{"compound": "InAl4NAs4", "space_group": "Imm2", "method": "hybrid DFT (HSE06)", "calculated band gap [eV]": 1.0}
{"compound": "tetragonal PtVTi2N", "space_group": "P4/mmm", "system": "-1.5% isotropic strain within the (110) plane", "method": "SCAN", "density of states within about 0.2 eV of the Fermi level [states/eV per atom]": 0.525}
{"compound": "tetragonal TaZrScO6", "space_group": "P42nm", "method": "DFT (r2SCAN)", "volume [Å³/atom]": 12}
{"compound": "tetragonal HfTi3CN3", "space_group": "P4/mmm", "system": "uniaxial [110] strain of +3%", "method": "DFT (r2SCAN)", "density of states within about 0.2 eV of the Fermi level [states/eV per atom]": 0.388, "energy relative to the unstrained cell [meV/atom]": 13.14, "uniaxial stress, positive in tension [GPa]": 13.21}
{"compound": "trigonal Zn2Mg2SeTe3", "space_group": "P3m1", "method": "DFT (r2SCAN)", "mean electron effective mass [m_e]": 0.15}
{"compound": "orthorhombic CrLaC2", "space_group": "Amm2", "system": "under 2 GPa pressure", "method": "DFT-PBEsol", "remark": "doubtful: the average over energy may be far from the value at the Fermi level itself, and can even change the other way", "density of states within about 0.2 eV of the Fermi level [states/eV per atom]": 0.389}
{"compound": "trigonal Al2Ni3PdTi2", "space_group": "P3m1", "system": "uniaxial [1-100] strain of +1%", "method": "DFT (r2SCAN)", "lattice constant a [Å]": 4.067, "lattice constant c [Å]": 7.766, "density [g/cm³]": 6.494, "mean distance to the nearest neighbour [Å]": 2.441, "shortest distance from Pd to its first shell of neighbours [Å]": 2.496, "longest distance from Pd to its first shell of neighbours [Å]": 2.760}
{"compound": "double perovskite CoFeLa2O6", "space_group": "R-3", "system": "uniaxial [0001] strain of -0.75%", "method": "DFT (r2SCAN)", "net magnetic moment [μB/atom]": 0.5}
{"compound": "Pd4B", "space_group": "R-3m", "method": "hybrid DFT (HSE06)", "density of states within about 0.2 eV of the Fermi level [states/eV per atom]": 0.322}
{"compound": "rhombohedral Ga5In2N7", "space_group": "R3m", "method": "DFT (r2SCAN)", "density [g/cm³]": 6.367, "mean distance to the nearest neighbour [Å]": 1.977, "lattice constant a [Å]": 3.281, "lattice constant c [Å]": 56.76, "mean distance from the N site to its 4 nearest neighbours [Å]": 2.017}
{"compound": "monoclinic C10H4N4S4", "space_group": "P21/c", "measured": "optical gap 2.61 eV (powder, diffuse reflectance)", "method": "HSE03", "calculated band gap [eV]": 2.1}
{"compound": "SrBiFeNbO6", "space_group": "R3", "method": "hybrid DFT (HSE06)", "volume [Å³/atom]": 13}
{"compound": "orthorhombic Ru3Mo", "space_group": "Pmm2", "system": "uniaxial [010] strain of +2%", "method": "DFT (LDA)", "density of states within about 0.2 eV of the Fermi level [states/eV per atom]": 0.938, "mean Fermi velocity [10⁵ m/s]": 4.536}
{"compound": "FeTi2Ga2", "space_group": "P4/mbm", "method": "MS-PBEl", "net magnetic moment [μB/atom]": 0.2}
{"compound": "orthorhombic NiLaCd2", "space_group": "Cmcm", "method": "DFT (r2SCAN)", "volume [Å³/atom]": 22}
{"compound": "tetragonal TaVGe", "space_group": "I4/mmm", "method": "PET-OMat-S (machine-learned potential)", "remark": "without LO-TO splitting", "highest zone-center phonon frequency [cm-1]": 259}
{"compound": "Ag9Cu3Sn4", "space_group": "Pm", "method": "DFT-PBEsol", "calculated band gap [eV]": 0.0}
{"compound": "orthorhombic Al2ZnO4", "space_group": "Cmcm", "method": "DFT (r2SCAN)", "median energy of the optical transitions [eV]": 12.78}
{"compound": "monoclinic Ta2S5", "space_group": "C2/c", "method": "evGW0@r2SCAN", "calculated band gap [eV]": 1.2}
{"compound": "trigonal SrNaSbCl6", "space_group": "P312", "system": "in the NaCaSbCl6 lattice", "method": "DD-RSH-CAM", "calculated smallest direct gap [eV]": 5.404}
{"compound": "BiNO2F6", "space_group": "Cmmm", "method": "rev-vdW-DF2", "remark": "doubtful: two programs disagree under rev-vdW-DF2", "volume [Å³/atom]": 14}
{"compound": "hexagonal SnAlBa6Sb", "space_group": "P-6", "method": "PET-OMat-S (machine-learned potential)", "lowest optical phonon at the zone centre (negative if imaginary) [cm⁻¹]": 42.99}
{"compound": "Cu3Sn2Sb", "space_group": "P4/mmm", "method": "DFT (r2SCAN)", "lattice constant a [Å]": 3.143, "lattice constant c [Å]": 11.31, "density [g/cm³]": 8.168, "mean distance to the nearest neighbour [Å]": 2.910}
{"compound": "hexagonal AlRu7", "space_group": "P-6m2", "method": "MACE-MPA-0 (machine-learned potential)", "volume [Å³/atom]": 14}
{"compound": "tetragonal TaBa2O4", "space_group": "I4/mmm", "system": "uniaxial [001] strain of -0.8%", "method": "DFT (r2SCAN)", "calculated band gap [eV]": 0.0}
{"compound": "tetragonal BiLiOSe", "space_group": "P4/nmm", "method": "hybrid DFT (HSE06)", "volume [Å³/atom]": 18}
{"compound": "tetragonal Al2Mo2Ti", "space_group": "P4/mbm", "system": "-2.4% isotropic strain within the (110) plane", "method": "DFT (r2SCAN)", "density of states within about 0.2 eV of the Fermi level [states/eV per atom]": 0.328, "energy relative to the unstrained cell [meV/atom]": 21.89, "mean in-plane stress, positive in tension [GPa]": -9.819}
{"compound": "tetragonal HgPb4SeTe4", "space_group": "I4mm", "method": "DFT (LDA)", "formation energy [eV/atom]": -0.3}
{"compound": "hexagonal Cu2Al5Ru", "space_group": "P-6m2", "method": "PET-OMat-S (machine-learned potential)", "formation energy [eV/atom]": 0.1}
{"compound": "Co2BiCu2In", "space_group": "P3m1", "method": "hybrid DFT (HSE06)", "remark": "doubtful: it includes the strain energy of another functional's geometry", "formation energy [eV/atom]": 0.2}
{"compound": "tetragonal RuMn7", "space_group": "I4/mmm", "method": "DFT (r2SCAN)", "remark": "not the ground state; doubtful", "volume [Å³/atom]": 11}
{"compound": "tetragonal Al2CoPd2MnTi2", "space_group": "P-4m2", "method": "N12", "remark": "doubtful", "largest spin moment on one atom [μB]": 0.362}